Computed values

* rhombohedral barium bismuthate: PET-OMAD-S (machine-learned potential) (remark: doubtful: the cell's symmetry or starting geometry may have kept it from a lower structure; without LO-TO splitting) highest-frequency Γ mode without LO–TO splitting 481 cm-1 [measured: BaBiO3 (monoclinic distorted perovskite, C2/m): highest zone-centre phonon = 570 cm⁻¹ (Raman scattering)]
* MoNi2Ru [P4/mmm]: BEEF-vdW (remark: without LO-TO splitting) highest-frequency Γ mode without LO–TO splitting 238 cm-1
* ZnGa2SiN4 [I-42m]: r2SCAN lowest optical-branch frequency at the BZ center (negative for an imaginary mode) 187.5 cm-1, ε_∞ (isotropic average) 5.122, orientationally averaged refractive index in the long-wavelength limit 2.263, refractive index difference n_e − n_o -0.013
* triclinic Nb₄N₄S₃O [P1, triclinic]: PBEsol cell volume per atom 13.3 Å^3/atom
* monoclinic Li₃AgSi₂O₆ [P2₁, monoclinic]: r2SCAN calculated band gap 2.64 eV
* tetragonal KLiZnTe₂ [I4̄m2, tetragonal]: WC cell volume per atom 27.7 Å^3/atom
* tetragonal Cu₂InAlTe₄ [I4̄, tetragonal]: HSE06 calculated band gap 1.56 eV
* RuCuGa [P4/nmm]: PBEsol DOS near E_F (about ±0.2 eV) 0.606 states/eV per atom, arithmetic mean of the Voigt and Reuss shear moduli 76.66 GPa, aggregate Young's modulus Y (VRH) 202.1 GPa, single-crystal elastic constant C11 298.7 GPa, single-crystal elastic constant C12 134.1 GPa, single-crystal elastic constant C13 158.9 GPa